With r2SCAN, we obtain for AgCu2I4 [P-42m] (+1.2% biaxial strain in the (001) plane) (remark: without LO-TO splitting) a highest optical phonon frequency at Γ of 152 1/cm. Calculations on TiAl3-type TaNi3 (biaxially strained by +1.2% in the (100) plane) with HSE06 (remark: without LO-TO splitting) yield a highest optical phonon frequency at Γ of 260 1/cm. Calculations on Cu3 Ge1 Sr2 [R-3m, No. 166] (at the lattice parameters of Sr2Pd3Ge) with HSE06 (remark: without LO-TO splitting) yield a highest optical phonon frequency at Γ of 155 1/cm. With PET-OMAD-S (machine-learned potential), we obtain for Ag3 Pd1 [Pm-3m, No. 221] (at the lattice parameters of Ag3Cu) (remark: without LO-TO splitting) a highest optical phonon frequency at Γ of 209 1/cm. With HISS, we obtain for ordered Mg0.5Zn0.5Lu [Fm-3m, No. 225] (remark: without LO-TO splitting) a highest optical phonon frequency at Γ of 241 1/cm. Calculations on Bi2 Fe1 [I4/mcm, No. 140] with HSE06 (remark: doubtful; without LO-TO splitting) yield a highest optical phonon frequency at Γ of 130 1/cm. With r2SCAN, we obtain for Pd3 Pt1 W2 [Pmm2, No. 25] (remark: without LO-TO splitting) a highest optical phonon frequency at Γ of 221 1/cm. Calculations on Au1 F6 Rb1 [R-3, No. 148] with PBEsol (remark: without LO-TO splitting) yield a highest optical phonon frequency at Γ of 614 1/cm. Calculations on As1 Ca1 Cd1 Sb1 Sr1 [Cmc2_1, No. 36] (-1% strain applied along the [100] axis) with HSE06 (remark: without LO-TO splitting) yield a highest optical phonon frequency at Γ of 216 1/cm. Calculations on C2 Cu1 K1 [P4/mmm, No. 123] with SG4 (remark: without LO-TO splitting) yield a highest optical phonon frequency at Γ of 1965 1/cm. Experiment gives C2 Cu1 K1 (P42/mmc) a highest zone-centre phonon of 1959 cm⁻¹ (powder, Raman). Calculations on Hf1 O4 Sn1 [Pmmm, No. 47] with PET-OMAD-S (machine-learned potential) (remark: without LO-TO splitting) yield a highest optical phonon frequency at Γ of 770 1/cm. With PBEsol, we obtain for silver(III) oxide (Ag2O3) [Fdd2, No. 43] (remark: without LO-TO splitting) a highest optical phonon frequency at Γ of 579 1/cm.